Computed values

Task: estimate the GGA-PBEsol result for tetragonal Nb2TiMo (P4/mmm, no. 123).
Answer: theoretical band gap Eg 0.00 eV

When GeTe (Fm-3m) is measured, the volume is 26.81 Å³/atom (diffraction).
Q: What does r²SCAN give for beta-GeTe?
A: The mean atomic volume is 26.7 A^3/atom.

Task: estimate the MEAM (force field) result for cubic V3Co (Pm-3n, no. 223) (biaxial ε∥ = -1%, (110) plane).
Answer: strain energy 2.209 meV per atom and mean in-plane normal stress in the tension-positive convention -2.751 GPa

Q: What does HSE give for rhombohedral Lu2GeSe (R-3m, no. 166)?
A: The theoretical band gap Eg is 0.00 eV.

Task: estimate the GGA-PBEsol result for tetragonal B2PSb (I-42d, no. 122).
Answer: elastic stiffness constant C33 252.3 GPa, elastic stiffness constant C44 141.9 GPa, Hill-averaged Poisson ratio 0.161, Vickers hardness (empirical model) 17.89 GPa, isotropic aggregate VP 7.625 km s⁻¹ and speed of sound (shear waves, polycrystal) 4.845 km s⁻¹

Q: What does r²SCAN give for TiRhCoPb (R3m)?
A: The maximum site-projected spin moment is 1.642 μ_B.

Task: estimate the LDA result for triclinic C20H13Br2Sb (P-1, no. 2) (remark: doubtful).
Answer: hole conductivity effective mass (directional harmonic mean) 8.269 mₑ

Q: What does HSE give for rhombohedral Ag6SeO6 (R-3, no. 148) (biaxial ε∥ = +2%, (11-20) plane)?
A: The mean atomic volume is 14.4 A^3/atom.

Q: What does r²SCAN+D3(BJ) give for triclinic ZnAs2F12 (P-1, no. 2) (6 GPa)?
A: The mean atomic volume is 10.4 A^3/atom.

Experiment gives WN (P-6m2) a volume of 10.23 Å³/atom (diffraction).
Q: What does HSE give for tetragonal WN (I4_1md, no. 109)?
A: The mean atomic volume is 10.0 A^3/atom.

Task: estimate the rVV10 result for rhombohedral Sn2Te3 (R-3m, no. 166) (biaxial ε∥ = -1.5%, (0001) plane).
Answer: out-of-plane strain normal to (0001) 2.042 %

Task: estimate the LDA result for trigonal NiAg2CuIn2 (P3m1, no. 156) (biaxial ε∥ = -1.5%, (0001) plane).
Answer: DOS near EF (about ±0.2 eV) 0.307 states/eV per atom

Task: estimate the r²SCAN result for orthorhombic ScSe2 (Pmmn, no. 59).
Answer: mean atomic volume 20.4 A^3/atom

Task: estimate the HSE result for monoclinic Zn3SeTe2 (Cc, no. 9).
Answer: theoretical direct band gap 2.172 eV

Task: estimate the GGA-PBEsol result for Nb3HfO8 (Pmmm) (+2% uniaxial strain along [100]).
Answer: mean atomic volume 11.9 A^3/atom

Q: What does r²SCAN give for tetragonal ordered Sn0.5Si0.5As (I-42d, no. 122)?
A: The mean atomic volume is 24.3 A^3/atom.

Q: What does HSE give for MgZn3S4 (R3m)?
A: The calculated density is 3.517 g/cm^3, the nearest-neighbor distance averaged over all atoms is 2.357 Å, the lattice parameter along the a axis is 3.872 Å, the length of lattice vector c is 38.04 Å and the mean bond length between the Zn site and its 4 nearest neighbours is 2.360 Å.

Task: estimate the HSEsol result for monoclinic ScBiO3 (Cc, no. 9) (10 GPa).
Answer: theoretical band gap Eg 3.50 eV

Q: What does BEEF-vdW give for La2Lu2SiGeO (Cmcm) (remark: doubtful: it includes the strain energy of another functional's geometry)?
A: The E_f is -1.37 eV per atom.

Task: estimate the WC result for hexagonal LuCu5 (P6/mmm, no. 191).
Answer: DOS near EF (about ±0.2 eV) 0.507 states/eV per atom

Task: estimate the PET-OMat-S (machine-learned potential) result for rhombohedral YPd4Cu2Si (R-3m, no. 166) ((0001) in-plane biaxial strain of +1.5%, no out-of-plane cell relaxation).
Answer: strain energy 6.363 meV per atom and mean in-plane normal stress in the tension-positive convention 4.202 GPa

Q: What does PET-OMat-S (machine-learned potential) give for MgFePd6 (I4mm)?
A: The Hill-averaged shear modulus GH is 50.64 GPa, the aggregate Young's modulus Y (VRH) is 135.2 GPa, the elastic stiffness constant C11 is 173.2 GPa, the elastic stiffness constant C12 is 114.2 GPa, the elastic stiffness constant C13 is 120.7 GPa and the elastic stiffness constant C33 is 175.5 GPa.

Q: What does HSE give for orthorhombic PdCrO4 (Cmmm, no. 65) (ferromagnetic alignment)?
A: The maximum site-projected spin moment is 1.995 μ_B.

Task: estimate the PET-OMAD-S (machine-learned potential) result for triclinic Cu2Al2Se2TeS (P1, no. 1).
Answer: mean atomic volume 21.7 A^3/atom